Computed values

Compound & Space group & System & observed & Functional & Remark & Result \\
\hline
FeCrSiGe & P21 & - & - & DFT-PBEsol & - & shortest Si nearest-neighbour distance 2.255 angstrom; longest Si–neighbour distance in the first coordination sphere 2.597 angstrom \\
2H-SnS2 & P-3m1 & uniaxial [11-20] strain of -1% & unstrained SnS2 (P-3m1): smallest direct gap = 2.88 eV (optical measurement) & HSE06@PBE & - & computed lowest direct band-gap energy E_dir 2.673 eV \\
In2GaAlSb4 & P3m1 & -2.4% biaxial strain in the (11-20) plane & - & TPSS & - & computed energy band gap 0.00 eV \\
alpha-quartz SiO2 & P3221 & -3% isotropic strain within the (0001) plane & - & BKS (force field) & - & lowest Γ-point phonon frequency excluding acoustic modes (imaginary reported as negative) 184.8 cm⁻¹ \\
LiGaZr2O6 & P4/mmm & - & - & SevenNet-0 (machine-learned potential) & - & lowest Γ-point phonon frequency excluding acoustic modes (imaginary reported as negative) -266.3 cm⁻¹ \\
Al2PSb & P3m1 & -1.5% uniaxial strain along [11-20], other dimensions held & - & PET-OMAD-S+D3(BJ) (machine-learned potential) & - & lowest Γ-point phonon frequency excluding acoustic modes (imaginary reported as negative) 57.95 cm⁻¹ \\
BiAlO3 & R3m & uniaxial [11-20] strain of +1.5%, laterally clamped & - & AM05 & doubtful & m_e* 0.32 mₑ \\
VZrC2 & P4/mmm & at the lattice parameters of HfZrC2 & - & DFT-PBE & - & bulk elastic modulus 126 GPa \\
AgAu2 & Cmcm & +1% isotropic strain within the (001) plane & - & PET-MAD-S 1.6 (machine-learned potential) & - & average volume per atom 17.8 Å^3/atom \\
Si3Ge2Sn & Imm2 & uniaxial [100] strain of -2.4%, laterally clamped & - & PBE0 & doubtful: the step to a band edge, which was taken from another method's bands, may not hold here & computed energy band gap 1.45 eV \\
WMoTe4 & - & sheet & - & LDA+SOC & - & valence band maximum below the vacuum level 4.87 eV \\
InGaAlP3 & P3m1 & -1% isotropic strain within the (0001) plane & - & GW (G0W0@PBE) & - & computed energy band gap 1.80 eV \\